{"compound": "orthorhombic lanthanum aluminium oxide (LaAlO₃)", "space_group": "Imma, orthorhombic", "lab value": "LaAlO3 (amorphous): band gap = 5.6 eV", "method": "PBE+D3", "calculated bandgap [eV]": 3.72}
{"compound": "trigonal LuYO₃", "space_group": "P3m1, trigonal", "system": "+2% biaxial strain in the (11-20) plane, other dimensions held", "method": "mBJ", "calculated bandgap [eV]": 5.84}
{"compound": "SiSe2", "space_group": "P3121", "system": "-1% biaxial strain in the (0001) plane", "lab value": "unstrained SiSe2 (phase not stated): band gap = 2.4 eV", "method": "MS2", "calculated bandgap [eV]": 1.82}
{"compound": "trigonal Pb₂SeCTe₅", "space_group": "P3m1, trigonal", "system": "at 2 GPa", "method": "r²SCAN", "calculated bandgap [eV]": 0.00}
{"compound": "rhombohedral AgAsO₃", "space_group": "R3m, rhombohedral", "method": "r2SCAN0", "calculated bandgap [eV]": 2.54}
{"compound": "rhombohedral ZrCdAu₆Se₆", "space_group": "R3, rhombohedral", "system": "at 2 GPa", "method": "HSEsol", "calculated bandgap [eV]": 1.09}
{"compound": "In₃Se₂S", "system": "2D slab, +1.5% biaxial strain in its plane", "method": "HSE06@PBE", "calculated bandgap [eV]": 2.02}
{"compound": "rhombohedral In₂NSb", "space_group": "R3m, rhombohedral", "system": "+1.5% uniaxial strain along [11-20]", "method": "GGA-PBEsol", "calculated bandgap [eV]": 0.00}
{"compound": "tetragonal bismuth cobaltate (BiCoO₃)", "space_group": "P4mm, tetragonal", "system": "at 5 GPa", "lab value": "BiCoO3 (tetragonal perovskite, P4mm) at ambient pressure: band gap = 1.7 eV (powder, soft X-ray emission and absorption)", "method": "r²SCAN", "calculated bandgap [eV]": 0.25}
{"compound": "hexagonal TiZr₆Te₂", "space_group": "P6̄2m, hexagonal", "system": "on the lattice of Zr6NiTe2", "method": "GGA-PBE", "calculated bandgap [eV]": 0.00}
{"compound": "hexagonal titanium orthosilicate (TiSiO₄)", "space_group": "P6̄m2, hexagonal", "system": "+1% uniaxial strain along [11-20]", "method": "B3LYP", "calculated bandgap [eV]": 5.66}
{"compound": "trigonal Sc₃C₂F", "space_group": "P3̄m1, trigonal", "system": "P-3m1 order with 17% unlike pairs", "method": "WC", "calculated bandgap [eV]": 0.00}
{"compound": "tetragonal stannic sulfide (SnS₂)", "space_group": "I4̄2d, tetragonal", "system": "+2.4% biaxial strain in the (001) plane", "lab value": "SnS2 (P-3m1): band gap = 2.28 eV (single crystal, p-type, halogen-free vapor transport, 5% excess sulfur)", "method": "HSE06@PBE", "calculated bandgap [eV]": 2.88}
{"compound": "zinc-blende CdTe", "space_group": "F-43m", "system": "+1.2% biaxial strain in the (001) plane", "lab value": "unstrained CdTe (F-43m): band gap = 1.5 eV (bulk)", "method": "B3LYP", "calculated bandgap [eV]": 1.44}
{"compound": "Mg3ZnO4", "space_group": "Cmmm", "method": "HSE06", "calculated bandgap [eV]": 5.22}
{"compound": "trigonal magnesium germanium nitride (MgGeN₂)", "space_group": "P3m1, trigonal", "lab value": "MgGeN2 (Pna21): band gap = 4.28 eV (film, optical transmittance)", "method": "GW (G0W0 from PBE)", "calculated bandgap [eV]": 1.26}